hexagonal ZnTi5 (space group P-6m2), at the lattice parameters of MgTi5 by r2SCAN -> phonon resistivity ρph perpendicular to c at room temperature 46.99 μΩ cm, phonon-limited resistivity along the c axis at room temperature 228.3 μΩ cm, electron-phonon coupling strength λ 0.436, mean free path of electrons at room temperature 3.147 nm
D022 TaAl3 by LDA -> volume per atom 15.2 Å^3/atom [observed: volume 15.75 Å³/atom (293 K, diffraction)]
hexagonal Ta4Cr3 (space group P6/mmm), uniaxially strained by +2.4% along [0001] by BEEF-vdW -> volume per atom 15.8 Å^3/atom
CaIn2S4 (space group Cccm) by PBEsol (remark: without LO-TO splitting) -> highest Γ-point phonon frequency 366 cm⁻¹
orthorhombic TiW (space group Cmmm) by PBEsol -> computed energy band gap 0.00 eV
ZnO, -1% (10-10) biaxial strain by Tersoff (force field) -> wavenumber of the lowest-lying optical phonon at the Brillouin zone centre (negative if imaginary) 138.3 cm⁻¹
trigonal CsSrTlCl6 (space group P312) by HSE06 -> computed direct band gap 3.860 eV
rhombohedral SrNiAu2 (space group R3m) by N12 -> wavenumber of the lowest-lying optical phonon at the Brillouin zone centre (negative if imaginary) 60.70 cm⁻¹
B8 BaO, uniaxial [1-100] strain of +2.4%, laterally clamped by SG4 -> wavenumber of the lowest-lying optical phonon at the Brillouin zone centre (negative if imaginary) 76.19 cm⁻¹, average high-frequency dielectric constant 4.648, mean long-wavelength refractive index 2.156 [observed: unstrained BaO (Fm-3m): electronic permittivity 4 (square of refractive index); unstrained BaO (rock-salt, Fm-3m): refractive index 1.98 (at 589 nm)]
trigonal CsRbLiInH6 (space group P3m1) by PET-OMat-S (machine-learned potential) -> single-crystal elastic constant C44 4.98 GPa, ν_VRH 0.255, longitudinal sound speed in the polycrystalline material 2.857 km s⁻¹, aggregate shear-wave velocity VS 1.638 km s⁻¹, Debye temperature from elastic constants 208.5 K
rhombohedral BaTiO3 (space group R3m), at 15 GPa by PET-OMAD-S (machine-learned potential) -> bulk elastic modulus 236 GPa [observed: BaTiO3 (rhombohedral perovskite, R3m): bulk modulus 124 GPa (175 K, high-pressure neutron powder diffraction)]
monoclinic Rb2TeBr3Cl3 (space group Cm) by PBEsol -> average high-frequency dielectric constant 3.779, mean long-wavelength refractive index 1.944